Formula  Space group  Case  Method  Remark  Result  lab value
AlGa3N3P  #156  -  LDA  -  density of electronic states g(E) within roughly 0.2 eV on either side of the Fermi level 0.057 states/eV per atom  -
AlBAs2  P-3m1  -  LDA  -  density of electronic states g(E) within roughly 0.2 eV on either side of the Fermi level 0.341 states/eV per atom  -
SnTi3  #221  uniaxial [001] strain of -1.5%  SevenNet-l3i5 (machine-learned potential)  -  average volume per atom 18 Å³/atom  -
ReMoS4  -  2D form, strained +1.5% along both in-plane axes  PBE  -  workfunction 4.4 eV  -
Ga8CuLu2  #123  -  PW91  -  formation energy from the elements -0.4 eV/atom  -
GeSb2STe3  -  2D form, in-plane uniaxial ε = +3%, ⊥ shortest lattice translation  PBEsol  doubtful  valence band maximum below the vacuum level 5.0 eV  -
SnRbCsCl6  #216  -  PBE  -  B0 9 GPa  -
ZnMgSi2N4  #7  +2.4% strain along the [010] axis, no transverse cell relaxation  HSE06  -  calculated Eg 4.8 eV  -
silver metaniobate (AgNbO3)  #227  -  PBE  -  CBM effective mass 0.43 m_0  -
In4NPAs2  #111  external pressure of 2 GPa  PBEsol  doubtful  density of electronic states g(E) within roughly 0.2 eV on either side of the Fermi level 0.069 states/eV per atom  -
Pd3Pt4CoSi8  #6  -  PBEsol  -  formation energy from the elements -0.7 eV/atom  -
Lu2CH2  I-4m2  on the lattice of Y2CH2  rev-vdW-DF2  -  hole conductivity effective mass (directional harmonic mean) 0.531 m_0  -
Al4PSbAs2  I-4  +0.8% biaxial strain in the (001) plane  PBEsol  without LO-TO splitting  highest phonon wavenumber at q = 0 (without LO–TO splitting) 386 cm^-1  -
SbBiSeTe2  R3m  -  PBE+D3(BJ)  -  D_calc 7.193 g/cm³; mean NN distance 3.018 angstrom; unit-cell edge length a 4.243 angstrom; lattice parameter c 29.54 angstrom; mean distance between the bismuth site and the 6 closest atoms 3.058 angstrom  -
In2GeSnO7  #8  -  LDA  -  average volume per atom 13 Å³/atom  -
MnZn  Pm-3m  -  PBEsol  without LO-TO splitting  highest phonon wavenumber at q = 0 (without LO–TO splitting) 252 cm^-1  -
NbZrBa2O6  #123  (100) biaxial strain, ε = -2.4%  PBEsol  -  density of electronic states g(E) within roughly 0.2 eV on either side of the Fermi level 0.196 states/eV per atom; ΔE vs. the undeformed cell 21.05 meV per atom; mean in-plane stress (negative in compression) -10.25 GPa  -
β-tritin tetranitride  -  -  HSE06@PBE  -  calculated minimum direct band gap 1.301 eV  Sn3N4 (γ, spinel, Fd-3m): band gap 1.55 eV
FeSbS4  #187  -  r²SCAN  -  total magnetic moment per atom 0.4 μB/atom  -
Al4Se3S  #156  in the Ga4Se3S lattice  HSE06  -  calculated Eg 1.6 eV  -
rhombohedral potassium metaniobate  -  -  MACE-MPA-0 (machine-learned potential)  -  total energy with respect to the Pm-3m structure -12.56 meV per atom  -
hafnium(IV) silicate (HfSiO4)  #65  (100) biaxial strain, ε = -1.2%  PBE  without LO-TO splitting  highest phonon wavenumber at q = 0 (without LO–TO splitting) 854 cm^-1  unstrained HfSiO4 (I41/amd): highest zone-centre phonon 1018 cm⁻¹ (Raman spectroscopy)
Cd2Sn6SSe5Te2  Pm  on the lattice of Sn6Ge2SSe5Te2  r²SCAN  -  hole conductivity effective mass (directional harmonic mean) 0.637 m_0  -
Ni3CoB2  #42  uniaxial [001] strain of -2%  PBEsol  -  density of electronic states g(E) within roughly 0.2 eV on either side of the Fermi level 0.696 states/eV per atom; near-EF spin polarization -14.52 %; highest spin magnetic moment among all atomic sites 0.565 μB; ΔE vs. the undeformed cell 4.100 meV per atom; σ (uniaxial, tension positive) -8.098 GPa  -
SnTiPb2O6  #38  -  revPBE  doubtful  hole conductivity effective mass (directional harmonic mean) 0.652 m_0  -
TiTa2NbC4  P2/m  -1.6% uniaxial strain along [010]  PBE  -  average volume per atom 11 Å³/atom  -
GeSi2O6  #21  -  PBEsol  -  unit-cell edge length a 5.143 angstrom; cell length b 9.049 angstrom; lattice parameter c 5.669 angstrom; D_calc 2.830 g/cm³; mean NN distance 1.630 angstrom; minimum first-shell distance around O 1.615 angstrom  -
Hf2SSeTe2  P3m1  P3m1 order with 30% unlike pairs  PET-OMat-S (machine-learned potential)  doubtful: it includes the strain energy of another functional's geometry  formation energy from the elements -1.1 eV/atom  -
CuPt-type Ga2AsSb  -  uniaxial [0001] strain of +3%  PBEsol  -  average volume per atom 26 Å³/atom  -
Ti3Mo3Al2C4  P3m1  -  PET-OMat-S (machine-learned potential)  -  shear modulus (VRH average) 115.1 GPa; VRH Young's modulus 284.5 GPa; elastic modulus C11 310.7 GPa; elastic modulus C12 82.05 GPa; elastic modulus C13 126.2 GPa; elastic modulus C33 331.0 GPa  -
GaInSeTe  #187  -  PBE+D3(BJ)  -  unit-cell edge length a 4.044 angstrom; lattice parameter c 16.70 angstrom; D_calc 5.491 g/cm³; mean NN distance 2.646 angstrom; minimum first-shell distance around Se 2.561 angstrom; maximum first-shell bond length around selenium 2.561 angstrom  -
AlInO3  #221  -  PBE  -  density of electronic states g(E) within roughly 0.2 eV on either side of the Fermi level 0.270 states/eV per atom; shear modulus (VRH average) 81.54 GPa; VRH Young's modulus 212.4 GPa; elastic modulus C11 265.6 GPa; elastic modulus C12 136.1 GPa; elastic modulus C44 95.11 GPa  -